compound, symmetry, case, theory, result, experimental value
SrAg2Sn2(101), "I4/mmm, #139", -, DFT-r2SCAN, surface energy σ 0.7 J/m^2, -
Bi2Ti2O7, "Ima2, #46", -, r²SCAN+U, G-modulus 30 GPa; E 84 GPa, -
AsCl5, "Pmmn, #59", -, the Bethe-Salpeter equation (on r²SCAN's bands), BSE-calculated electron–hole binding energy of the lowest-lying spin-singlet exciton 1.448 eV; exciton singlet–triplet splitting 306.9 meV; polarization-maximized oscillator strength of the lowest bright excitonic transition 1.1 per nm³; total oscillator strength of the lowest bright exciton 0.36 per nm³; energy spacing from the lowest singlet exciton (S_1) to the first nondark one 543 meV; energy offset ΔE of the lowest optically bright exciton from the lowest singlet state 745 meV, -
C49 HfSi2, -, -, r²SCAN+D4, E_form -0.6 eV per atom, -
MoO3, "P31m, #157", -, DFT-HSE06, calculated lowest direct bandgap 3.96 eV, "MoO3 (orthorhombic alpha-MoO3, Pnma): smallest direct gap 3.2 eV (nanostructure, diffuse reflectance spectroscopy)"
Ta5Ru3, R-3m, -, DFT-r2SCAN, density 15.53 g/cm³; energy above the lowest-energy combination of other phases 18 meV/atom; atomization energy per atom 7.69 eV per atom; N(E_F) 0.42 per eV per atom, -
chalcopyrite MgSiN2, -, -, DD-RSH-CAM, calculated bandgap 5.8 eV, "MgSiN2 (wurtzite-type superstructure, orthorhombic, Pna21): band gap 5.6 eV (powder, X-ray absorption and emission spectroscopy)"
DyCuSi, "P63/mmc, #194", -, DFT-r2SCAN, G-modulus 63 GPa; E 157 GPa, -
SrSc4O6, C2/m, -, DFT-r2SCAN, plasma energy (minimum over polarisation directions) 0.17 eV; ratio of the second-largest to the largest principal plasma energy 0.90; solar absorptivity of a planar surface 49 %; light transmittance τ_v of a layer of thickness 10 nm under daylight illumination 79 %; localized surface plasmon resonance quality factor −ε_1/ε_2 at 633 nm 0.35; R(633 nm) 60 %, -
AgBe2BTe4, "I-42m, #121", -, DFT-r2SCAN, G-modulus 35 GPa; E 89 GPa, -
CoTe2, "Pnma, #62", -, DFT-r2SCAN, E_form -0.1 eV per atom, "CoTe2 (Pnnm): formation enthalpy -19.5 kcal/mol (measured at 603-723 K, corrected to 298 K with estimated heat capacity change, emf cell)"
LuNb3O6, "P63/mcm, #193", -, r²SCANh, average volume per atom 12 Å^3/atom, -
wurtz-stannite Ag2CdGeS4, -, -, DFT-r2SCAN, energy separation to the next conduction band at the CBM 1.23 eV; closest approach in energy of the top valence band to the next lower band around the VBM 0.01 eV; minimum eigenvalue of the hole effective-mass tensor 0.41 m_e; largest principal effective mass of holes 2.26 m_e; energy separation between the VBM and the opposite-spin valence band edge 0.00 eV; separation ΔE between the top valence band and the next lower band at the hole band edge 0.05 eV, -
CuPd2O3, "Cccm, #66", -, r²SCAN+U, largest local moment 0.64 μ_B; magnetization 0.00 T; min(E_non-FM) − E_FM -34 meV per magnetic atom, -
PaFeCo4, P-6m2, -, OFR2, average volume per atom 13 Å^3/atom, -
Cs3KBa3Zn4Sn4Te17, "R3m, #160", -, r²SCAN+rVV10, average volume per atom 42 Å^3/atom, -
GaAlVO4F, "C2/m, #12", temperature: 300, "Boltzmann equation in PET-OMat, on a structure that the potential relaxed and DFT didn't", "relative weight of the Wigner coherence term in κ_lat at 300 K (BTE with an ML interatomic potential) 3.88 %; MLIP-BTE ratio of four-phonon to total scattering for heat-conducting modes at T = 300 K 5.4 %; phonon mean-free-path at a normalised accumulated thermal conductivity of 0.5 at 300 K (Peierls–Boltzmann equation, ML interatomic potential) 23.3 nm; 300 K lattice thermal conductivity (LTC) along a from the Peierls–Boltzmann equation using a machine-learned potential 5.73 W m⁻¹ K⁻¹; κ_L along b at 300 K (BTE, MLIP) 18.75 W m⁻¹ K⁻¹; lattice thermal conductivity along [001] at 300 K obtained by solving the BTE with MLIP force constants 4.83 W m⁻¹ K⁻¹", -
TiAl3-type TaPd3, -, -, DFT-r2SCAN, calculated bandgap 0.0 eV, -
HfMoN, "P4/nmm, #129", -, DFT-r2SCAN, E_form -1.3 eV per atom, -
Mg3B4O, "R-3m, #166", spin-orbit: if heavy, r²SCAN with the coupling to phonons, "linear specific heat coefficient γ_el (r2SCAN, incl. any SOC correction) 5.49 mJ/(mol K²)", -
Cs2SiTe3, "C2/m, #12", -, r²SCAN+rVV10, energy above the lowest-energy combination of other phases -5 meV/atom, -
LiVRuSi, "F-43m, #216", -, DFT-r2SCAN, K_0 191 GPa, -
Ti3SbB3O13, "R3, #146", -, DFT-r2SCAN, calculated lowest direct bandgap 3.21 eV, -
Sb2Se3, "C2/m, #12", "temperature: 600, bands: hse06, carriers: electrons, doping: 19", "strained cells' levels (r²SCAN, without spin-orbit coupling)", CBM deformation potential E_def 1.5 eV, -
CaAl2As2, "R-3m, #166", -, HSE06+D3, E_form -0.8 eV per atom, -
pyrite-type CuS2(210), -, -, DFT-r2SCAN, surface energy σ 0.5 J/m^2, -
BaSiN2, Cmce, -, DFT-r2SCAN, K_0 103 GPa, -
Sc6CrS8, "I4/mmm, #139", -, r²SCAN+rVV10, density 3.49 g/cm³; energy above the lowest-energy combination of other phases 61 meV/atom; atomization energy per atom 5.59 eV per atom; N(E_F) 0.32 per eV per atom, -
LaGaAlN3, "Cc, #9", -, DFT-r2SCAN, piezoelectric d coefficient for hydrostatic loading 2.9 pC/N; maximum shear piezoelectric coefficient 16.3 pC/N; maximum thickness-shear electromechanical coupling coefficient k² 9.2 %, -
Ge3Te2, "P-3m1, #164", -, DFT-HSE06, calculated bandgap 0.0 eV, -
Sn2SbTe2, R3m, -, r²SCAN+rVV10, G-modulus 24 GPa; E 59 GPa, -
Sc2Cu2Si3, "Cmcm, #63", -, DFT-r2SCAN, net magnetic moment μ 0.0 μB per atom, -